Computed values

| Crystal | Symmetry | Theory | Volume [Å³ per atom] | experiment |
|---|---|---|---|---|
| tetragonal CdSnSb<sub>2</sub> (cadmium tin antimonide) | P-4m2 | r2SCAN+rVV10 | 34.4 | - |
| monoclinic Sn<sub>2</sub>(SO<sub>4</sub>)F<sub>2</sub> | P2 | r2SCAN+rVV10 | 15.1 | - |
| orthorhombic LaAu<sub>2</sub> intermetallic | Imma | r2SCAN+rVV10 | 23.5 | - |
| rhombohedral Ti<sub>2</sub>B<sub>2</sub>N | R-3m | r2SCAN+rVV10 | 8.9 | - |
| tetragonal NaMn<sub>2</sub>AuP<sub>2</sub> (sodium manganese gold phosphide) | I4mm | r2SCAN+rVV10 | 20.0 | - |
| Rb4K6Tl5Cl15 | Immm | r2SCAN+rVV10 | 32.2 | - |
| A15 Nb<sub>3</sub>Sb | - | r2SCAN meta-GGA | 18.4 | volume 18.24 Å³/atom (diffraction) |
| monoclinic HgO (mercury oxide) | C2/c | rev-vdW-DF2 | 17.0 | HgO (Imm2): volume 16.13 Å³/atom (diffraction) |
| La3MgO4N | P4/mmm | HSE06 hybrid DFT | 14.6 | - |
| trigonal Li<sub>2</sub>PdAg<sub>3</sub> intermetallic | P-3m1 | r2SCAN meta-GGA | 15.7 | - |
| orthorhombic ScThB<sub>2</sub>N<sub>2</sub> | Amm2 | r2SCAN meta-GGA | 12.0 | - |
| orthorhombic ordered BaAlGe<sub>0.5</sub>Si<sub>0.5</sub> | Imm2 | r2SCAN+rVV10 | 27.8 | - |
| cubic TlInTe<sub>2</sub> (thallium indium telluride) | Fd-3m | r2SCAN meta-GGA | 32.3 | TlInTe2 (I4/mcm): volume 32.38 Å³/atom (diffraction) |
| LiTm2PS2 | R3m | r2SCAN meta-GGA | 21.6 | - |
| BaMg2PbH2 | P-3m1 | r2SCAN meta-GGA | 23.8 | - |
| orthorhombic KBaBiSb<sub>2</sub> (potassium barium bismuth antimonide) | Imm2 | r2SCAN+rVV10 | 35.9 | - |
| trigonal BaPb<sub>2</sub> intermetallic | P-3m1 | r2SCAN+rVV10 | 37.1 | - |
| orthorhombic GeAs<sub>2</sub>S | Pmn2<sub>1</sub> | r2SCAN+rVV10 | 22.4 | - |
| Hf2AuC | P63/mmc | r2SCAN meta-GGA | 16.4 | - |
| orthorhombic CsRb<sub>2</sub>(BH<sub>4</sub>)<sub>3</sub> | Imm2 | PBE0 | 17.3 | - |
| cubic Na<sub>9</sub>NS<sub>3</sub> | Pm-3m | r2SCAN meta-GGA | 20.0 | - |
| orthorhombic Cs<sub>2</sub>As<sub>4</sub>O<sub>7</sub> | Imm2 | r2SCAN+rVV10 | 22.0 | - |
| orthorhombic TlCu<sub>2</sub>TaS<sub>4</sub> (thallium copper tantalum sulfide) | Ama2 | r2SCAN+rVV10 | 22.6 | volume 23.07 Å³/atom (diffraction) |
| rhombohedral LaBiMgO<sub>3</sub>(TeO<sub>3</sub>) | R3 | r2SCAN meta-GGA | 15.6 | - |